DFT results

| formula | space group | theory | result | lab value |
|---|---|---|---|---|
| beta-Mg3Sb2 | - | r²SCAN+rVV10 | theoretical least direct gap 1.56 eV; theoretical band gap with spin-orbit coupling 1.36 eV | Mg3Sb2 (hexagonal, P-3m1): band gap 0.82 eV |
| AuIn5Te8 | C2 | HSE06 | theoretical least direct gap 0.71 eV; theoretical band gap with spin-orbit coupling 0.54 eV; theoretical least direct gap with spin-orbit coupling 0.54 eV | AuIn5Te8 (alloy, P-42c): band gap 0.77 eV (UV-vis absorption) |
| Ga6SnTe10 | C2 | r²SCAN+rVV10 | theoretical least direct gap 0.99 eV; theoretical band gap with spin-orbit coupling 0.77 eV | - |
| CaSn2Br6 | C2/m | HSE06 | theoretical least direct gap 3.21 eV; theoretical band gap with spin-orbit coupling 3.13 eV; theoretical least direct gap with spin-orbit coupling 3.15 eV | - |
| Mn3Fe2Nb(PO4)6 | P1 | HSE06 | theoretical least direct gap 1.69 eV | - |
| LiBaCeBr6 | P-31c | r²SCAN+U | theoretical least direct gap 2.14 eV | - |
| BeAl2S4 | I-4 | HSE06 | theoretical least direct gap 3.96 eV; theoretical band gap with spin-orbit coupling 3.93 eV | - |
| ZrAuAl | F-43m | HSE06 | theoretical least direct gap 0.86 eV; theoretical band gap with spin-orbit coupling 0.74 eV; theoretical least direct gap with spin-orbit coupling 0.74 eV | - |
| Rb2ZrTiS5 | Cmc21 | HSE06 | theoretical least direct gap 2.70 eV; theoretical band gap with spin-orbit coupling 2.58 eV | - |
| C8H6O5Zn | Pca21 | HSE06 | theoretical least direct gap 4.66 eV; theoretical band gap with spin-orbit coupling 4.66 eV | - |
| Ca4MnO5 | I4/m | GW (G0W0@r²SCAN) | theoretical least direct gap 4.88 eV; theoretical band gap with spin-orbit coupling 4.88 eV; quasiparticle weight at valence top 0.74; quasiparticle weight at conduction bottom 0.83 | - |
| C19H7BF10O | P-1 | r²SCAN+rVV10 | theoretical least direct gap 3.48 eV | - |